DFT results

GGA-PBEsol gives Nb2Te3 (010) in C2/m (5.5 Å thick film) an electron work function of 4.59 eV.
r2SCAN+rVV10 predicts that Fe substituting for Se (site 1 of 2) in beta-SeO2 in Pmc21 (25% Fe) has a calculated max. energy gap near E_F of 0.655 eV and a calculated occupied-unoccupied gap of 0.655 eV.
GGA-PBEsol predicts that cobalt-site silicon (SiCo) (next to 3 B) in B6Co23 in Fm-3m (substitution level 1/23) has a DOS near E_F (about ±0.4 eV) of 1.083 states/eV per atom, a spin polarization near the Fermi level of -46.51 %, a net spin magnetisation per cell of 24.23 μB and a largest local spin magnetic moment μ_spin of 1.986 μB.
r2SCAN+rVV10 gives GaNiSn in F-43m a DOS near E_F (about ±0.4 eV) of 0.321 states/eV per atom.
GGA-PBEsol predicts that Al2FeRu in Fm-3m has a volume per atom of 12.5 A^3/atom.
r²SCAN gives AgCa4Pt3 (10-10) in R-3m (5.7 Å thick film) (remark: doubtful: the cells may differ in a second way, such as a distortion that only some of them made, so their differences needn't come from the stated change) an electron work function of 2.88 eV.
r²SCAN predicts that the (101) surface of Y5Pd4In in P4/mmm (10.3 Å film) (remark: doubtful: the cells may differ in a second way, such as a distortion that only some of them made, so their differences needn't come from the stated change) has an electron work function of 3.61 eV.
HSE06 gives AgBC4P4 in P-43m a density ρ of 1.735 g cm⁻³, a nearest-neighbor distance averaged over all atoms of 1.641 Å, a cell length a of 6.528 Å and a mean nearest-neighbor distance d_NN(P) of 1.537 Å.
TM predicts that Si substituting for N (site 3 of 7) in Y3Sc4N7 in Imm2 (1 in 14) (remark: doubtful: it includes the strain energy of another functional's geometry) has a substitutional energy of 5.46 eV.
LDA gives the (100) surface of Ga2Al3O8 in C2/m (9.0 Å film) a DOS near E_F (about ±0.2 eV) of 0.622 states/eV per atom.
r²SCAN gives ordered Cu2ZnSnSe1.5S0.5Te2 in Cm a calculated energy gap of 0.00 eV.
r²SCAN gives Cl2INa in P63/mmc a volume per atom of 32.1 A^3/atom.
vdW-DF-cx gives As substituting for O (site 1 of 6) in Bi2S3O12 in C2/c (1 in 24) a net spin magnetisation per cell of 1 μB and a largest local spin magnetic moment μ_spin of 0.812 μB.
HSE12s predicts that Hf3TaNb2C6 in C2/m has a DOS near E_F (about ±0.4 eV) of 0.250 states/eV per atom.
r²SCAN predicts that neutral indium on the calcium site (InCa) in Al4Au3Ca2In in P-4m2 (30 atoms per supercell, pure elements as reference) has a ΔE_f of 2.59 eV.
GGA-PBEsol predicts that iron-site nickel (NiFe) in FeGa2Ru3 in P4/mmm (substitution level 1/4) has a cell length a of 2.955 Å, a cell parameter along the c axis of 8.922 Å, a ⟨d⟩ from the doped site to its 8 NNs of 2.533 Å and a change in average atomic volume of -0.256 %.
GGA-PBEsol gives the (010) surface of CsBiN in C2/m (8.1 Å film) a DOS near E_F (about ±0.2 eV) of 0.724 states/eV per atom.
rMS-RPBEl predicts that neutral tin on the magnesium site (SnMg) (site 3 of 5) in InMg12Sn3 in P4/mmm (cell size N_atoms = 32) has a DOS near E_F (about ±0.4 eV) of 0.362 states/eV per atom.
HSEsol predicts that a sheet of InGaCl6 has an electron affinity (EA) of 3.40 eV.
HSE06 gives ordered Mg0.25Zn0.75S (010) in Cm (7.7 Å thick film) a calculated lowest direct band-gap energy E_dir of 3.925 eV. Experiment gives Mg0.25Zn0.75S (alloy, P63mc) a band gap of 3.95 eV (film, 300 K, optical transmission).
TASK gives Ge3As2P in C2/m (remark: doubtful) a m_e* of 0.41 m0.
HSE12s gives IO2Ta in Cmcm a m_e* of 0.48 m0.
GGA-PBEsol gives CoSn4 in P4/nbm a DOS near E_F (about ±0.2 eV) of 0.371 states/eV per atom.
LDA predicts that BaO2Zn in P3121 (remark: doubtful: it includes the strain energy of another functional's geometry) has a formation energy of -2.30 eV/atom.
r²SCAN predicts that a slab cut parallel to the (100) plane of AuIn3 (thickness ~10 Å, Cu replacing the outermost In atoms) (remark: doubtful: the cells may differ in a second way, such as a distortion that only some of them made, so their differences needn't come from the stated change) has a DOS near E_F (about ±0.2 eV) of 0.445 states/eV per atom.
GGA-PBEsol predicts that BaMnFeAs2 in I-4m2 (remark: doubtful) has a transverse wave speed c_T in a polycrystalline solid of 2.369 km/s and a Debye temperature from elastic constants of 288.3 K.
SevenNet-0 (machine-learned potential) predicts that a neutral missing nitrogen atom (VN) (site 1 of 2) in N2OTaY in Pmc21 (40 atoms per supercell, pure elements as reference) has a ΔE_f of 3.14 eV.
GGA-PBEsol gives Al6LaMn2Y in Fm-3m a volume per atom of 18.8 A^3/atom.
HSE06 gives hafnium-site lutetium (LuHf) (site 2 of 3) in ordered Hf0.75Ti0.25S2 in P2 (substitution level 1/6) (remark: doubtful: it includes the strain energy of another functional's geometry) a substitutional energy of 0.66 eV.
SevenNet-l3i5 (machine-learned potential) predicts that neutral rhodium on the germanium site (RhGe) (site 1 of 3) in Ge4Ir3La2Rh in P-4m2 (30 atoms per supercell, pure elements as reference) has a ΔE_f of 0.87 eV.
r²SCAN gives neutral mercury on the tellurium site (HgTe) (next to 3 Cd and 1 Hg) in ordered Cd0.5Hg0.5Se0.5Te0.5 in P3m1 (32 atoms per supercell, pure elements as reference) a ΔE_f of 2.16 eV.
HSE06 gives Pd4Pt5Rh (101) in P4/mmm (10.9 Å thick film) (remark: doubtful: it includes the strain energy of another functional's geometry) a surface energy of 1.83 J/m2.